1. KLiSnS2 in C2/m, #12: LDA (remark: doubtful: it includes the strain energy of another functional's geometry) formation enthalpy -1.0 eV atom⁻¹
2. CsRbPdCl4 in Pmmm, #47: LC-ωPBE mean atomic volume 36 A^3/atom
3. WHfZrO6 in P312, #149: r²SCAN incompressibility 227 GPa
4. La3YAg4Te8 in P1: r²SCAN me* 0.69 m_0
5. InAl2P3 in I-4m2, #119, ε_biax = -1% in the (001) plane: MS-B86bl calculated Eg^dir 2.123 eV
6. Ga3SnCN3 in Pm, #6: GGA-PBEsol lowest optical-branch frequency at the BZ center (negative for an imaginary mode) 108.1 cm^-1
7. CdGa4As4Se in R3m, #160: GGA-PBEsol formation enthalpy -0.3 eV atom⁻¹
8. SrLa2Al2 in Cmmm, #65: HISS near-Fermi-level density of states (DOS, window half-width ≈ 0.2 eV) 0.882 states/eV per atom
9. SiSe2 in I-42d, #122: PET-OMAD-S+D3(BJ) (machine-learned potential) (remark: doubtful: it relaxed to a cell whose proportions differ from the given one's by over 8%) formation enthalpy -0.4 eV atom⁻¹ [measured: SiSe2 (Ibam): formation enthalpy -180 kJ/mol (298 K, thermochemical tables)]
10. AuC2N3 in Cmcm, #63, ε_biax = -2.4% in the (001) plane: r2SCAN+rVV10 strain-induced change in total energy 2.359 meV/atom, direction-averaged in-plane stress σip (positive for tension) -1.261 GPa
11. ordered Ga0.2Sc0.2Al0.6N in P1, #1: HSE ω_max(Γ) of the simulation cell 711.6 cm^-1, ΔE_mix vs. I-4 GaAl4N5 and I-4 GaSc4N5 36.13 meV/atom
12. CuPt-ordered GaP0.5As0.5, ε_biax = +1% in the (0001) plane: MACE-MPA-0 (machine-learned potential) mean atomic volume 23 A^3/atom
13. MoCuNi2 in I4/mmm: GGA-PBEsol formation enthalpy 0.1 eV atom⁻¹
14. AgGeSiP3 in Cm, #8: r2SCAN+rVV10 near-Fermi-level density of states (DOS, window half-width ≈ 0.2 eV) 0.055 states/eV per atom
15. In4As3Bi in P-43m, #215: PET-OMAD-S (machine-learned potential) (remark: without LO-TO splitting) highest optical phonon frequency at Γ 199 cm^-1
16. Mg3GaC in Pm-3m: SevenNet-l3i5 (machine-learned potential) (remark: without LO-TO splitting) highest optical phonon frequency at Γ 567 cm^-1
17. Al2B3N5 in I-4m2, #119, under an applied pressure of 2 GPa: GGA-PBEsol mean atomic volume 7 A^3/atom
18. BiSbTe5 in Cm, -3% uniaxial strain along [010], other dimensions held: GW (G₀W₀@PBEsol) calculated Eg^dir 0.873 eV
19. PbSnS2 in R-3m, #166: r²SCAN lowest optical-branch frequency at the BZ center (negative for an imaginary mode) -51.08 cm^-1
20. CuHg2GaTe3S in Cm: optPBE-vdW ΔE_mix vs. I-42m CuHg2GaTe4 and I-42m CuHg2GaS4 15.54 meV/atom
21. Li2CuRh3S6 in R-3: PBEsol0 mean atomic volume 15 A^3/atom
22. LiRuF6 in R-3, #148: LDA maximum atom-resolved spin moment 2.049 Bohr magnetons
23. KHF2 in R-3m, #166: RPA@r2SCAN formation enthalpy -2.4 eV atom⁻¹ [measured: KHF2 (I4/mcm): formation enthalpy -928.4 kJ/mol, or -2.406 eV/atom (298 K)]
24. Rb2InLaS4 in P2/m, #10: r²SCAN orientationally averaged effective hole mass (harmonic average) 0.720 m_0
25. InGa2AlAs4 in P-42m: r²SCAN density 4.996 g/cm³, mean distance to the closest neighbouring atom 2.487 Å, lattice parameter a 5.774 Å, lattice constant c 5.790 Å, avg. distance from As to its 4 NNs 2.504 Å
26. ordered AgI0.25Cl0.25Br0.5 in I-4, #82: LDA formation enthalpy -0.4 eV atom⁻¹
27. MgTlF3 in Pm-3m, #221: r²SCAN lattice parameter a 4.080 Å, density 6.984 g/cm³, mean distance to the closest neighbouring atom 2.209 Å, minimum first-shell distance around F 2.040 Å, maximum first-shell F–neighbour separation r_max 2.040 Å
28. ordered Sn0.5Si0.5HfO4 in Immm, #71: r²SCAN polycrystalline transverse sound velocity 3.758 km s⁻¹, θD from the mean sound velocity 559.4 K
29. ZnN6 in C2, #5, uniaxial strain ε = +3% along [100]: GGA-PBEsol (remark: without LO-TO splitting) highest optical phonon frequency at Γ 2219 cm^-1
30. SrTlAlTeSe3 in Aem2: GGA-PBEsol Voigt–Reuss–Hill shear modulus 14.09 GPa, VRH Young's modulus 36.16 GPa, Hill-averaged Poisson ratio 0.283, longitudinal wave speed cL in a polycrystal 2.940 km s⁻¹, polycrystalline transverse sound velocity 1.617 km s⁻¹, θD from the mean sound velocity 172.5 K
31. hafnon (HfSiO4), ε_biax = +1% in the (100) plane: OFR2 calculated Eg^dir 5.798 eV
32. WNbS2Se2 in Cm, #8: HISS+SOC near-Fermi-level density of states (DOS, window half-width ≈ 0.4 eV) 0.322 states/eV per atom